Computed values

RbPb2Cl5 (space group P21/c)
functional: optB88-vdW
calculated band gap: 3.58 eV
expt.: band gap 4.83 eV (monoclinic)

fluorite CdF2
functional: BEEF-vdW
calculated band gap: 3.09 eV
expt.: band gap 8.0 eV (approximate)

KH (space group Fm-3m, #225)
functional: AM05
volume per atom: 23.0 Å^3/atom
expt.: volume 23.15 Å³/atom (diffraction)

clausthalite (PbSe)
functional: B3LYP
calculated smallest valence-to-conduction band separation at the same k-point: 1.44 eV
expt.: smallest direct gap 0.29 eV (rocksalt, 300 K)

chalcopyrite CuGaS2
functional: optB88-vdW
calculated smallest valence-to-conduction band separation at the same k-point: 0.64 eV
expt.: band gap 2.5 eV (10 K, free-exciton photoluminescence)

hexagonal GaS
functional: PBE+D3
calculated smallest valence-to-conduction band separation at the same k-point: 1.65 eV
expt.: smallest direct gap 2.79 eV (powder, diffuse reflectance)

Li2In2GeS6 (space group Cc, #9), on the r2SCAN structure
functional: DFT-HSE06
calculated band gap: 3.13 eV
expt.: band gap 3.45 eV (powder)

Ba2InSbSe5 (space group Cmc21, #36), on the r2SCAN+rVV10 structure
functional: CAM-B3LYP
calculated smallest valence-to-conduction band separation at the same k-point: 4.43 eV